1. PdPtGe (space group Amm2, orthorhombic): PET-MAD-S 1.6 (machine-learned potential) volume 15.3 Å³ per atom
2. CrB4 (space group Pnnm, orthorhombic): r²SCAN volume 7.3 Å³ per atom; vs experimental value: CrB4 (Immm): volume 7.48 Å³/atom (293 K, diffraction)
3. stannite Cu2MnSnS4: GGA-PBE volume 20.8 Å³ per atom
4. Ti2CuAl (space group P4/mmm): GGA-PBEsol volume 14.8 Å³ per atom
5. ordered Ga0.25Al0.75N (space group P3m1, trigonal), under biaxial strain of +1.5% in the (0001) plane: PW91 volume 11.2 Å³ per atom
6. NaMgBO3 (space group C2/c, monoclinic): GGA-PBE volume 10.3 Å³ per atom; vs experimental value: volume 10.02 Å³/atom (295 K, diffraction)
7. Au3Ag2 (space group P-3m1): SevenNet-0 (machine-learned potential) volume 20.5 Å³ per atom
8. TaW (space group Cmmm, orthorhombic), -0.75% strain applied along the [001] axis: MACE-MPA-0 (machine-learned potential) volume 17.0 Å³ per atom